At the GGA-PBEsol level, Mn<sub>7</sub>Pd<sub>9</sub> (I4/mmm, no. 139) (+2.4% (110) biaxial strain) (remark: not the ground state) shows a cell volume per atom of 14.8 Å³ per atom. At the WC level, Zr<sub>2</sub>MnCu (Immm, no. 71) (remark: doubtful: it includes the strain energy of another functional's geometry) shows an energy difference ΔE with respect to the P4/mmm arrangement having 33% dissimilar-atom pairs of 21.70 meV per atom. At the MACE-MPA-0+D3(BJ) (machine-learned potential) level, C<sub>3</sub>H<sub>6</sub>NSb (C2/c, no. 15) (remark: without LO-TO splitting) shows a highest phonon wavenumber at q = 0 (without LO–TO splitting) of 3128 cm⁻¹. At the GGA-PBEsol level, SmAuO<sub>2</sub> (R-3m, no. 166) shows a ΔH<sub>f</sub> of -2.05 eV/atom. At the vdW-DF-cx level, Pd7Au2 (P-31m) shows a density of states within about 0.2 eV of the Fermi energy of 1.578 states/eV per atom. At the MS1 level, WSnS2Se2 (R3m) (at 4.5 GPa) shows a density of states within about 0.2 eV of the Fermi energy of 0.129 states/eV per atom. At the MVS level, RbAu<sub>2</sub>PSe<sub>4</sub> (I222, no. 23) (+2.25% (001) biaxial strain, out-of-plane dimension fixed) shows a harmonic average of the effective mass of holes over crystal directions of 0.747 m0. At the PBEsol+U level, Cs<sub>2</sub>CuMnI<sub>5</sub>Cl (Fmm2, no. 42) (FM configuration) shows a maximum local spin moment of 3.938 μB. According to PET-OMAD-S (machine-learned potential), Hg<sub>2</sub>Be<sub>2</sub>SeTe<sub>3</sub> (P3m1, no. 156) (+0.8% (10-10) biaxial strain) has a strain energy of 0.930 meV per atom and an average in-plane stress (tensile positive) of 0.713 GPa. At the PET-OMat-S (machine-learned potential) level, Zr<sub>3</sub>Pt<sub>4</sub>P<sub>4</sub> (I-42m, no. 121) shows a cell volume per atom of 19.5 Å³ per atom. At the PET-OMAD-S (machine-learned potential) level, LiCuSnTe<sub>3</sub> (P2<sub>1</sub>/m, no. 11) shows an incompressibility of 32 GPa. At the MACE-MPA-0 (machine-learned potential) level, Ti<sub>2</sub>TaNbCo<sub>2</sub>Al<sub>10</sub> (I4/mmm, no. 139) shows a ΔH<sub>f</sub> of -0.28 eV/atom. According to GGA-PBEsol, iron monoboride (Cmcm, no. 63) (uniaxially strained by +0.5% along [010]) has a calculated electronic band gap of 0.00 eV. In experiments on unstrained FeB (Pnma), the band gap is 0 eV (a metal, no gap). According to GGA-PBEsol, CsKLaBiSe<sub>4</sub> (P2/m, no. 10) has a ΔH<sub>f</sub> of -1.26 eV/atom. At the PET-OMat-S (machine-learned potential) level, a two-dimensional crystal of MoReSe<sub>4</sub> (uniaxially strained by +1% along a shortest lattice vector) shows a strain energy of 0.488 meV per atom and a uniaxial stress (tension positive) of 0.539 N/m. According to SevenNet-l3i5 (machine-learned potential), CaAgZnSi2 (C2) has a Voigt–Reuss–Hill shear modulus of 26.44 GPa, a VRH Young's modulus of 70.64 GPa, a maximum phonon frequency at Γ (simulation cell) of 452.3 cm⁻¹, an energy difference ΔE with respect to the I-4m2 ordered configuration of 5.153 meV per atom, a ν<sub>VRH</sub> of 0.336 and a polycrystalline longitudinal sound velocity of 4.728 km s⁻¹. At the PET-OMat-S (machine-learned potential) level, uranium diantimonide (Pa-3, no. 205) shows a ΔH<sub>f</sub> of 0.22 eV/atom. In the lab, USb2 (P4/nmm) shows a formation enthalpy of -0.5997 eV/atom (298.15 K, direct reaction calorimetry). According to GGA-PBEsol, tetragonal strontium titanium trioxide (I4/mcm, no. 140) has a cell volume per atom of 11.8 Å³ per atom. In experiments on SrTiO3 (I4/mcm), the volume is 11.84 Å³/atom (diffraction). At the PBEsol+DMFT level, AlMo<sub>8</sub> (I4/mmm, no. 139) shows a maximum dynamically screened moment of a d shell in the paramagnetic state of 0.050 μB, a max. instantaneous d moment of 1.749 μB and a QP mass enhancement of 1.095. According to r²SCAN, Au<sub>2</sub>In<sub>2</sub>Sn (P3m1, no. 156) has a density of states within about 0.2 eV of the Fermi energy of 0.389 states/eV per atom. At the PET-OMat-S (machine-learned potential) level, RhPt<sub>3</sub> (P4/nmm, no. 129) shows a cell volume per atom of 15.2 Å³ per atom. At the DFT-LDA level, Ge<sub>3</sub>Cl<sub>2</sub>Br<sub>4</sub> (P-3m1, no. 164) shows a cell volume per atom of 26.4 Å³ per atom. According to r²SCAN, Sc<sub>2</sub>CrNi<sub>9</sub> (P4/mmm, no. 123) has a ΔH<sub>f</sub> of -0.23 eV/atom. At the DFT-LDA level, BiAsTe (Pnma, no. 62) (same cell size and shape as BiAsSe) shows a density of states within about 0.4 eV of the Fermi energy of 0.185 states/eV per atom.